Computed values

Crystal & Symmetry & Case & Functional & Volume [Å³/atom] & experiment \\
\hline
monoclinic CdAlGaS$_{4}$ & P2, monoclinic & 2 + 2 superlattice & DFT (PBE) & 23.4 & - \\
CMoNTa2W & P2/m & 2 + 2 superlattice & DFT (PBEsol) & 12.8 & - \\
fcc metallic silver & - & - & PET-OMAD-S (machine-learned potential) & 16.6 & volume 17.06 Å³/atom (diffraction) \\
wurtzite InSb & P63mc & - & DFT (PBE) & 36.5 & InSb (F-43m): volume 33.85 Å³/atom (diffraction) \\
H2Cd2O2BrCl & P3m1 & 3 + 3 superlattice & DFT (PBEsol) & 15.4 & - \\
monoclinic ZrSnGeSiO$_{8}$ & Pm, monoclinic & 1 + 1 superlattice & rigid-ion Morse (force field) & 10.6 & - \\
monoclinic zirconium chloride (ZrCl$_{4}$) & P2/c, monoclinic & - & MACE-MPA-0+D3(BJ) (machine-learned potential) & 28.4 & volume 27.82 Å³/atom (diffraction) \\
monoclinic CoNiCu$_{2}$ & P2/m, monoclinic & 1 + 1 superlattice & EAM (force field) & 11.5 & - \\
monoclinic Hf$_{2}$Ti$_{2}$CN & P2, monoclinic & 2 + 2 superlattice & AM05 & 14.2 & - \\
monoclinic TaNbW$_{2}$S$_{4}$Se$_{4}$ & Pm, monoclinic & 2 + 2 superlattice & PBE+D3(BJ) & 19.3 & - \\
monoclinic ZrTiCl$_{8}$ & P2, monoclinic & 1 + 1 superlattice & PBE+D3(BJ) & 25.9 & - \\
orthorhombic FeCoB$_{2}$ & Pmn2$_{1}$, orthorhombic & - & DFT (PBE) & 7.9 & - \\